Simulation summary

* monoclinic K₂Li₂ZrSe₄ [C2/m]: hybrid DFT (HSE06) density ρ 3.759 g/cm³, mean nearest-neighbour (NN) spacing 2.694 angstrom, lattice parameter a 15.00 angstrom, lattice constant b 4.049 angstrom, c lattice constant 7.735 angstrom, cell angle beta (conventional cell) 110.2 °
* trigonal HfMoSe₂Te₂ [P3m1]: vdW-DF3-opt2 mean density of states in a window of roughly ±0.2 eV centred on EF 0.348 states/eV per atom
* rhombohedral FrBe₂BO₃F₂ [R32]: PET-MAD-S 1.6+D3(BJ) (machine-learned potential) lowest optical-branch frequency at the BZ center (negative for an imaginary mode) 62.95 cm^-1
* orthorhombic GeSe₂ (germanium diselenide) [Fdd2]: DFT (PBEsol) lowest optical-branch frequency at the BZ center (negative for an imaginary mode) 15.93 cm^-1
* monoclinic CsLiMgO₂ [C2/m]: evGW@r2SCAN calculated E_gap 6.24 eV
* NiPtSn2 [P-3m1], on the lattice of NiPtBi2: r2SCAN-L mean density of states in a window of roughly ±0.2 eV centred on EF 0.513 states/eV per atom, average Fermi velocity 7.520 10⁵ m/s
* orthorhombic Ba₃CaIr₂Ag₂N₂ [Fmmm]: DFT (r2SCAN) E_form -0.54 eV/atom
* tetragonal AgAlTe₂ (silver aluminium telluride) [P4̄m2]: DFT (r2SCAN) elastic-constant Debye temperature TD 191.2 K
* rhombohedral NaBiF₆ (sodium hexafluorobismuthate) [R3̄]: DFT (LDA) atomic volume 14.0 Å³ per atom [observed: volume = 16.36 Å³/atom (diffraction)]
* Li3AgGe2O6 [P21]: DFT (r2SCAN) lattice parameter a 6.405 angstrom, lattice constant b 4.459 angstrom, c lattice constant 9.999 angstrom, density ρ 4.303 g/cm³, mean nearest-neighbour (NN) spacing 1.851 angstrom, cell angle beta (conventional cell) 90.86 °
* orthorhombic TiAg [Pmma], biaxially strained by +2.4% in the (010) plane: DFT (r2SCAN) atomic volume 17.6 Å³ per atom [observed: unstrained TiAg (P4/mmm): volume = 17.17 Å³/atom (diffraction)]
* B3 magnesium telluride, (001) plane strained biaxially by +2.4%, remaining dimensions unchanged: DFT (LDA) elastic strain energy 8.888 meV atom⁻¹, average in-plane normal stress (+ tensile, − compressive) 1.808 GPa
* tetragonal ordered Sc₀.₅Al₀.₅N [P4/mmm], under 1.5 GPa pressure: DFT (r2SCAN) atomic volume 10.0 Å³ per atom
* orthorhombic Zr₃TiN₄O₂ [Amm2]: DFT (r2SCAN) mean Ti–neighbor distance (5 nearest neighbors) 2.006 angstrom
* tetragonal V₅Mo₂ [I4/mmm], under 10 GPa pressure: PET-OMAD-S (machine-learned potential) (remark: without LO-TO splitting) top zone-centre optical mode 305 cm^-1
* tetragonal Ag₂CaSnSe₄ [I4̄2m]: DFT (r2SCAN) lowest optical-branch frequency at the BZ center (negative for an imaginary mode) 24.24 cm^-1